Computed values

2H-stannic sulfide, pressurized to 1 GPa | PBEsol on HSE06 bands with spin–orbit coupling | spherically averaged electron mobility μn (300 K): 99.23 cm² V⁻¹ s⁻¹ | electron mobility perpendicular to the c axis at 300 K: 98.03 cm² V⁻¹ s⁻¹ | μe along c at 300 K: 101.6 cm² V⁻¹ s⁻¹ | μh (300 K, directional average): 26.74 cm² V⁻¹ s⁻¹ | hole mobility within the (001) plane at 300 K: 8.963 cm² V⁻¹ s⁻¹ | μh,c (300 K): 62.29 cm² V⁻¹ s⁻¹ [measured: SnS2 (P-3m1) at ambient pressure: electron mobility 50 cm²/(V s) (single crystal), electron mobility 51.5 cm²/(V s) (295 K, Hall mobility, highest value in a review's table)]